tetragonal ruthenium titanium germanide Ru₂TiGe (space group P4/mmm); DFT-r2SCAN (remark: without scattering by electrons; metallic, and in good metals electrons carry most of the heat; the lattice part leaves out scattering by electrons, so may be too high); lattice thermal conductivity κa at 300 K from r2SCAN BTE calculations: 18.18 W/m-K; component of the lattice thermal conductivity tensor along b at 300 K (DFT-r2SCAN, BTE): 18.18 W/m-K; κL,c(300 K) from DFT (r2SCAN) + phonon BTE: 12.75 W/m-K; mean κ_lat at 300 K with no phonon–isotope scattering (r2SCAN phonon BTE): 18.96 W/m-K; phonon thermal conductivity κph in the direction where it is highest, from the Boltzmann equation with r2SCAN at 300 K: 18.18 W/m-K [expt.: Ru2TiGe (Fm-3m): thermal conductivity = 11.2 W/(m K) (polycrystal, 300 K, less the electrons' part, PPMS thermal transport)]
tetragonal RuOCl₄ (space group I4); DFT-HSE06; computed lowest direct bandgap: 2.07 eV
cubic CaPtBi intermetallic (space group F4̄3m); DFT-r2SCAN; net spin moment: 0.00 μB/atom
trigonal magnesium aluminum oxide Mg₂Al₂O₅ (space group P3̄m1); DFT-r2SCAN; net spin moment: 0.00 μB/atom
monoclinic vanadium sulfide V₄S₇ (space group P2₁/m); DFT-r2SCAN; ΔHf: -1.10 eV per atom
tetragonal niobium molybdenum beryllium silicide Nb₄MoBe₂Si (space group I4/mcm), spin-orbit: if heavy; DFT-r2SCAN; r2SCAN square-wire resistivity ρ (w = 8 nm, T = 300 K, any SOC correction included): 87.1 micro-ohm cm
trigonal titanium tungsten oxide TiW₁₈O₃₈ (space group P3); DFT-r2SCAN; ΔHf: -2.15 eV per atom
LiTiO2 (space group Fd-3m); r²SCAN, from the optical spectrum; plasma frequency of the Drude term: 1.35 eV